DFT results

Q: What does DFT-PBE give for Hf2Nb2CrN5 (space group I4/mmm, No. 139) (+2.4% biaxial strain in the (001) plane, other dimensions held)?
A: The net magnetization is 0.21 μ_B/atom.

Q: What does PBE+U give for Sr6MnNb2O12 (space group C2/m, No. 12)?
A: The net magnetization is 0.24 μ_B/atom.

Task: estimate the DFT (r2SCAN) result for FeCoPt2 (space group Fm-3m) (remark: not the ground state).
Answer: net magnetization 1.53 μ_B/atom

Q: What does DFT (LDA) give for Sr2TiMnO6 (space group P4/mmm, No. 123) (P4/mmm order with 33% unlike pairs)?
A: The net magnetization is 0.30 μ_B/atom.

Task: estimate the DFT-PBEsol result for a sheet of NiClI (+0.5% biaxial strain in its plane).
Answer: net magnetization 0.67 μ_B/atom

Q: What does DFT-PBEsol give for SmCe (space group P4/mmm, No. 123)?
A: The net magnetization is 3.15 μ_B/atom.

Q: What does DFT (r2SCAN) give for IrNiCu (space group P3m1, No. 156)?
A: The net magnetization is 0.33 μ_B/atom.

Task: estimate the DFT-PBE result for ordered Sr0.2Ca0.8Co (space group P21/m, No. 11).
Answer: net magnetization 0.51 μ_B/atom

Q: What does DFT-PBEsol give for LiFe6Ge3Si (space group R3m, No. 160) (-3.6% uniaxial strain along [0001], other dimensions held)?
A: The net magnetization is 0.84 μ_B/atom.

Task: estimate the DFT-PBE result for YMn2O4 (space group C2/c, No. 15) (+2% biaxial strain in the (001) plane, other dimensions held) (remark: not the ground state).
Answer: net magnetization 1.29 μ_B/atom

Q: What does hybrid DFT (HSE06) give for MnNbO4 (space group P2/c, No. 13) (remark: not the ground state)?
A: The net magnetization is 0.67 μ_B/atom.

Q: What does DFT (r2SCAN) give for Ni2In (space group P63/mmc, No. 194) (on the lattice of Cu2In)?
A: The net magnetization is 0.00 μ_B/atom.

Q: What does DFT (r2SCAN) give for Mn2AlAs3 (space group P-6m2) (at 6 GPa) (remark: doubtful: the run may have ended in a false, metastable or unconverged electronic or spin state)?
A: The net magnetization is 1.11 μ_B/atom.

Q: What does DFT (LDA) give for NaMnF3 (space group Pm-3m, No. 221) (remark: not the ground state)?
A: The net magnetization is 1.00 μ_B/atom.

Experiment gives La5Re3CoO16 (P-1) a saturation moment per atom of 0.052 μB (powder, in a saturating field, 2 K, SQUID magnetization at 5 T).
Task: estimate the DFT (r2SCAN) result for La5Re3CoO16 (space group P-1).
Answer: net magnetization 0.20 μ_B/atom

Q: What does PBE+U give for MgCoGe2O6 (space group C2/c)?
A: The net magnetization is 0.30 μ_B/atom.

Q: What does DFT (LDA) give for RuIrCo2 (space group C2/m) (+1.6% uniaxial strain along [010])?
A: The net magnetization is 0.65 μ_B/atom.

Task: estimate the DFT (r2SCAN) result for Mg3FeAlO6 (space group R3m, No. 160).
Answer: net magnetization 0.00 μ_B/atom

Q: What does DFT-PBEsol give for MnFeCo6 (space group P4/mmm) (-1.2% biaxial strain in the (100) plane) (remark: doubtful)?
A: The net magnetization is 0.67 μ_B/atom.

Task: estimate the DFT (r2SCAN) result for LiCo2C2O7 (space group Cc, No. 9).
Answer: net magnetization 0.08 μ_B/atom

Q: What does DFT (r2SCAN) give for Mg7MnAs4 (space group P-42m, No. 111) (at 1 GPa)?
A: The net magnetization is 0.26 μ_B/atom.

Task: estimate the DFT-PBE result for LaFeZn (space group Pm, No. 6).
Answer: net magnetization 0.37 μ_B/atom

Task: estimate the LDA (VWN) result for CdMnTe2 (space group Cm, No. 8) (+2.25% shear strain between [100] and [010]).
Answer: net magnetization 0.00 μ_B/atom

Q: What does DFT-PBEsol give for RuCo3GeSi3 (space group R3, No. 146) (+1.5% biaxial strain in the (0001) plane, other dimensions held)?
A: The net magnetization is 0.11 μ_B/atom.

Q: What does PBE+U give for Ba3Sr2V4O15 (space group P-3m1, No. 164)?
A: The net magnetization is 0.00 μ_B/atom.

Q: What does WC give for La2CoCuSb4 (space group P-4m2, No. 115) (+1.5% biaxial strain in the (001) plane) (remark: doubtful)?
A: The net magnetization is 0.12 μ_B/atom.

Q: What does DFT-PBEsol give for MnFe2Pd4Ni5 (space group Pmm2) (+2.4% biaxial strain in the (100) plane)?
A: The net magnetization is 1.17 μ_B/atom.

Q: What does DFT-PBEsol give for LiMnAs (space group P4/nmm, No. 129) (+1% biaxial strain in the (001) plane, other dimensions held)?
A: The net magnetization is 0.00 μ_B/atom.

Q: What does WC give for WCrO6 (space group P4/mmm, No. 123)?
A: The net magnetization is 0.02 μ_B/atom.

Q: What does DFT (LDA) give for RbCuMnN2 (space group P-4m2, No. 115)?
A: The net magnetization is 0.56 μ_B/atom.

Q: What does PBEsol+U give for NiAlF5 (space group Immm)?
A: The net magnetization is 0.29 μ_B/atom.

Task: estimate the DFT (r2SCAN) result for NdFeS3 (space group Pm-3m, No. 221).
Answer: net magnetization 1.35 μ_B/atom